{"compound": "Sc5Mo", "space_group": "Cm", "method": "r2SCAN", "Sc-3d N(EF) per eV per Sc atom": 0.60, "Mo-4d N(EF) per eV per Mo atom": 0.39}
{"compound": "Y3SnN2", "space_group": "P6_3/mmc, #194", "method": "r2SCAN", "ΔHf [eV per atom]": -1.54}
{"compound": "BaCaPt2Ga4", "space_group": "Amm2", "method": "r2SCAN", "Pt–Ga nearest-neighbor distance [Å]": 2.55, "Ca–Pt nearest-neighbor distance [Å]": 3.06, "Ba–Pt nearest-neighbor distance [Å]": 3.07}
{"compound": "La2MgIn8", "space_group": "P4/mmm, #123", "method": "r2SCAN", "ΔHf [eV per atom]": -0.44}
{"compound": "Pd9GaSb2", "space_group": "P4/mmm, #123", "method": "r2SCAN", "reflectance at 450 nm [%]": 65, "reflectance at 550 nm [%]": 65, "reflectance at 633 nm [%]": 64, "reflectance at 650 nm [%]": 64}
{"compound": "tetragonal perovskite SrNbO3", "space_group": "I4/mcm, #140", "experiment": "SrNbO3 (Pnma): volume = 13.07 Å³/atom (diffraction)", "method": "r2SCAN", "atomic volume [Å³ per atom]": 13.1}
{"compound": "Cs2B12Cl12", "space_group": "R-3", "method": "r2SCAN", "electron effective mass [m0]": 1.20}
{"compound": "NaNS2O4F2", "space_group": "P2_1/c, #14", "method": "r2SCAN shifted to the HSE06 gap", "direct absorption edge (α = 1 μm⁻¹) [eV]": 8.39, "computed offset of the absorption onset above the band gap [eV]": 0.74, "direct absorption edge (α = 10 μm⁻¹) [eV]": 8.44, "absorption coefficient at 589 nm from direct transitions [per μm]": 0.00, "limiting efficiency of a 0.5-micrometre-thick solar cell based on the direct absorption spectrum [%]": 0.0}
{"compound": "C8H16N2O3", "space_group": "P-1, #2", "method": "r2SCAN+rVV10", "C44 [GPa]": 6.0, "C55 [GPa]": 8.7, "C66 [GPa]": 6.6, "C14 [GPa]": 1.3, "C15 [GPa]": -5.5, "C16 [GPa]": -2.7}
{"compound": "Y3NbFe8", "space_group": "R3m, #160", "method": "r2SCAN+SOC", "anisotropy constant K [MJ/m³]": 0.12, "MAE [meV per magnetic atom]": 0.016, "μ₀H_K [T]": 0.34, "κ (magnetic hardness)": 0.44, "upper bound on (BH)_max [kJ/m³]": 143, "spin magnetization [T]": 0.87}
{"compound": "RbLiLaBr5", "space_group": "C2/c, #15", "method": "r2SCAN+rVV10", "effective electron mass in the c direction [m0]": 29}
{"compound": "Cu2CoB2O6", "space_group": "P2_1/c, #14", "method": "r2SCAN+U", "number of electrons in occupied 3d states per Cu atom": 9.2, "barycentre of the filled part of the Cu 3d band referenced to the valence band edge Ev [eV]": -3.71, "number of electrons in occupied 3d states per Co atom": 7.2, "barycentre of the filled part of the Co 3d band referenced to the valence band edge Ev [eV]": -2.47, "number of electrons in occupied 2p states per B atom": 1.1, "barycentre of the filled part of the B 2p band referenced to the valence band edge Ev [eV]": -5.98}
{"compound": "Sr2ScZrAs4", "space_group": "P2/m, #10", "method": "r2SCAN+rVV10", "average interband contribution to Im(ε) in the 800–2500 nm range": 13}
{"compound": "LaNiRhB2C", "space_group": "I-4m2", "method": "r2SCAN", "elastic shear modulus [GPa]": 77.1, "E [GPa]": 203, "Poisson coefficient": 0.32, "calculated density [g/cm3]": 7.52, "bulk modulus [GPa]": 189, "universal anisotropy factor AU": 0.56}
{"compound": "Na2AgPbF8", "space_group": "Cmmm, #65", "method": "r2SCAN", "number of electrons in occupied 4d states per Ag atom": 9.3, "barycentre of the filled part of the Ag 4d band referenced to the valence band edge Ev [eV]": -2.15, "number of electrons in occupied 6s states per Pb atom": 0.8, "barycentre of the filled part of the Pb 6s band referenced to the valence band edge Ev [eV]": -7.58, "number of electrons in occupied 6p states per Pb atom": 0.7, "barycentre of the filled part of the Pb 6p band referenced to the valence band edge Ev [eV]": -4.45}
{"compound": "Sr2ZrVO6", "space_group": "P-1, #2", "method": "r2SCAN+U", "splitting between the top valence band and the next same-spin band [eV]": 1.22}
{"compound": "BaZrGeO5", "space_group": "C2/c, #15", "method": "r2SCAN", "electron effective mass [m0]": 0.62}
{"compound": "YZn", "space_group": "Pnma, #62", "method": "r2SCAN", "C44 [GPa]": 43.7, "C55 [GPa]": 18.1, "C66 [GPa]": 52.0}
{"compound": "CsTl2TaO4", "space_group": "Imm2", "method": "r2SCAN", "number of electrons in occupied 5d states per Ta atom": 2.6, "barycentre of the filled part of the Ta 5d band referenced to the valence band edge Ev [eV]": -2.97, "number of electrons in occupied 2p states per O atom": 4.9, "barycentre of the filled part of the O 2p band referenced to the valence band edge Ev [eV]": -1.95}
{"compound": "Ba3AlP3", "space_group": "Pnma, #62", "method": "r2SCAN+SOC", "spin-splitting energy ΔE (VB) [meV]": 0.00, "valence-band linear Rashba/Dresselhaus spin-splitting coefficient [eV Å]": 0.00, "SOC-induced conduction-band spin splitting [meV]": 0.00, "spin-splitting coefficient α for conduction electrons [eV Å]": 0.00}
{"compound": "FrP3O8", "space_group": "P-3, #147", "method": "r2SCAN", "zz component of the Fr electric-field-gradient tensor in its principal axis system [×10²¹ V/m²]": -2.71, "asymmetry parameter of the electric field gradient at Fr": 0.00}
{"compound": "Zr6NiSe2", "space_group": "P-62m, #189", "method": "r2SCAN", "mean Bader charge on zirconium atoms [e]": 0.87, "mean Bader charge on nickel atoms [e]": -1.95, "mean Bader charge on selenium atoms [e]": -1.64}
{"compound": "CeOsGe3", "space_group": "I4mm, #107", "method": "r2SCAN", "number of electrons in occupied 4s states per Ge atom": 1.4, "occupied Ge 4s band centre relative to EF [eV]": -8.65, "number of electrons in occupied 4p states per Ge atom": 2.6, "occupied Ge 4p band centre relative to EF [eV]": -3.38}
{"compound": "Tl2Co3AcF12", "space_group": "R-3", "method": "r2SCAN+U", "DOS(EF) (with SOC) [per eV per atom]": 0.25}